First-principles data

crystal & space group & functional & result & measured \\
\hline
SrGe₂ & P3̄m1, trigonal & LAK & a-axis length 4.164 angstrom; c lattice constant 5.293 angstrom & a = 4.104, c = 5.165 Å (experimental value quoted from Evers et al.) \\
A15 V3Ir & Pm-3n & DFT-LDA & a-axis length 4.691 angstrom & a = 4.79 Å (A15) \\
alpha-VIr & Cmmm, orthorhombic & rVV10 & a-axis length 5.867 angstrom; lattice parameter b 6.806 angstrom; c lattice constant 2.833 angstrom & a = 5.791, b = 6.756, c = 2.796 Å (diffraction, on the paper's own axes) \\
ScSI & Pmmn, orthorhombic & r²SCAN+D4 & a-axis length 3.907 angstrom; lattice parameter b 5.068 angstrom; c lattice constant 9.078 angstrom & - \\
L12 ThRh₃ & - & DFT-LDA & a-axis length 4.039 angstrom & a = 4.11 Å (AuCu3 type, polycrystal, 298 K, about 2% off stoichiometry, Rh-poor, X-ray powder diffraction) \\
skutterudite LaOs₄Sb₁₂ & - & vdW-DF-cx & a-axis length 9.332 angstrom & a = 9.303 Å (X-ray diffraction) \\
K2Si2O5 & Cc & optB86b-vdW & a-axis length 16.233 angstrom; lattice parameter b 11.297 angstrom; c lattice constant 9.918 angstrom; β angle 115.63 ° & - \\
YCl₃ & C2/m, monoclinic & rVV10 & a-axis length 6.864 angstrom; lattice parameter b 11.908 angstrom; c lattice constant 6.279 angstrom; β angle 111.39 ° & a = 6.92, b = 11.94, c = 6.44 Å (diffraction, on the paper's own axes) \\
V & Im3̄m, cubic & BLYP & a-axis length 3.025 angstrom & a = 3.027 Å (polycrystal, grazing-incidence X-ray diffraction) \\
Sr3Cu2Sc2O5S2 & I4/mmm & DFT (PBEsol) & a-axis length 4.042 angstrom; c lattice constant 25.620 angstrom & a = 4.076, c = 25.985 Å (diffraction) \\
GdAg2 & I4/mmm & PBE0 & a-axis length 3.778 angstrom; c lattice constant 9.331 angstrom & a = 3.728, c = 9.296 Å (MoSi2 type, X-ray diffraction) \\
NiB & Cmcm & PBE0 & a-axis length 2.874 angstrom; lattice parameter b 7.334 angstrom; c lattice constant 2.970 angstrom & a = 2.925, b = 7.396, c = 2.966 Å (diffraction, on the paper's own axes) \\
grossite CaAl₄O₇ & - & MS2 & a-axis length 12.865 angstrom; lattice parameter b 8.881 angstrom; c lattice constant 5.442 angstrom; β angle 106.71 ° & a = 12.886, b = 8.883, c = 5.442 Å (295 K, powder X-ray diffraction, on the paper's own axes) \\
SbAs & R3m, rhombohedral & revPBE & a-axis length 4.112 angstrom; c lattice constant 11.408 angstrom & a = 4.066, c = 10.889 Å (single crystal, 295 K, single-crystal X-ray diffraction) \\
ThOS & P4/nmm, tetragonal & HSE06+D3 & a-axis length 3.921 angstrom; c lattice constant 6.671 angstrom & a = 3.95, c = 6.74 Å \\
body-centered cubic Ba & - & AM05 & a-axis length 4.961 angstrom & a = 5.02 Å (bcc, 298 K) \\
BaMn₂P₂ & I4/mmm, tetragonal & r2SCAN meta-GGA & a-axis length 4.036 angstrom; c lattice constant 13.070 angstrom & a = 4.037, c = 13.061 Å \\
Tl₄Nb₂S₁₁ & P1̄, triclinic & r²SCAN0 & a-axis length 8.032 angstrom; lattice parameter b 9.062 angstrom; c lattice constant 13.273 angstrom; interaxial angle alpha 72.16 °; β angle 88.78 °; unit cell angle ∠(a, b) 84.85 ° & - \\
Ti₄O₇ & P1̄, triclinic & vdW-DF-cx & a-axis length 5.565 angstrom; lattice parameter b 6.871 angstrom; c lattice constant 7.107 angstrom; interaxial angle alpha 64.18 °; β angle 71.29 °; unit cell angle ∠(a, b) 75.31 ° & a = 5.593 Å (X-ray diffraction, on the paper's own axes) \\
LiCrGe₂O₆ & P2₁/c, monoclinic & PBE+D3 & a-axis length 9.613 angstrom; lattice parameter b 8.724 angstrom; c lattice constant 5.344 angstrom; β angle 103.03 ° & a = 9.792, b = 8.715, c = 5.335 Å (monoclinic pyroxene, low-temperature, 2 K, neutron powder diffraction, on the paper's own axes) \\
MnNb2O6 & Pbcn & revPBE & a-axis length 14.571 angstrom; lattice parameter b 5.900 angstrom; c lattice constant 5.126 angstrom & a = 14.424, b = 5.761, c = 5.084 Å (diffraction, on the paper's own axes) \\
Sc₂Al & P6₃/mmc, hexagonal & r2SCAN meta-GGA & a-axis length 4.889 angstrom; c lattice constant 6.165 angstrom & a = 4.888, c = 6.166 Å (Ni2In type, powder, X-ray diffraction) \\
V2CAs & P63/mmc & HSE06+D3 & a-axis length 3.037 angstrom; c lattice constant 11.014 angstrom & a = 3.11, c = 11.3 Å (MAX phase) \\
CsBi₃Se₅ & Pnma, orthorhombic & AM05 & a-axis length 23.003 angstrom; lattice parameter b 4.169 angstrom; c lattice constant 12.408 angstrom & a = 22.74, b = 4.171, c = 12.472 Å (293 K, diffraction, on the paper's own axes) \\
alpha-Li₃N & - & B3LYP & a-axis length 3.603 angstrom; c lattice constant 3.842 angstrom & a = 3.648, c = 3.875 Å (293 K, powder X-ray diffraction) \\
Heusler Co₂TiAl & - & optB86b-vdW & a-axis length 5.792 angstrom & a = 5.847 Å \\
defect chalcopyrite ZnGa₂Se₄ & I4̄, tetragonal & r²SCAN-L & a-axis length 5.577 angstrom; c lattice constant 10.964 angstrom & a = 5.496, c = 10.99 Å (defect chalcopyrite, 298 K, structure uncertain) \\
Na3AlF6 & P21/c & HSEsol & a-axis length 5.350 angstrom; lattice parameter b 5.566 angstrom; c lattice constant 9.360 angstrom; β angle 124.66 ° & a = 5.392, b = 5.601, c = 7.756 Å (monoclinic alpha phase, powder, 5 K, P21/n setting, neutron diffraction, on the paper's own axes) \\
TaCl₃ & C2/m, monoclinic & vdW-DF2 & a-axis length 6.358 angstrom; lattice parameter b 10.147 angstrom; c lattice constant 6.519 angstrom; β angle 106.59 ° & - \\
NaYbP₂S₆ & P1̄, triclinic & DFT (PBEsol) & a-axis length 6.869 angstrom; lattice parameter b 7.092 angstrom; c lattice constant 8.974 angstrom; interaxial angle alpha 87.46 °; β angle 87.82 °; unit cell angle ∠(a, b) 89.27 ° & - \\
KSbSe2 & P-1 & vdW-DF3-opt2 & a-axis length 6.413 angstrom; lattice parameter b 6.393 angstrom; c lattice constant 12.457 angstrom; interaxial angle alpha 99.35 °; β angle 99.21 °; unit cell angle ∠(a, b) 102.92 ° & - \\
trigonal Se & P3221 & PBE0 & a-axis length 4.846 angstrom; c lattice constant 4.876 angstrom & a = 4.364, c = 4.959 Å (trigonal (A8)) \\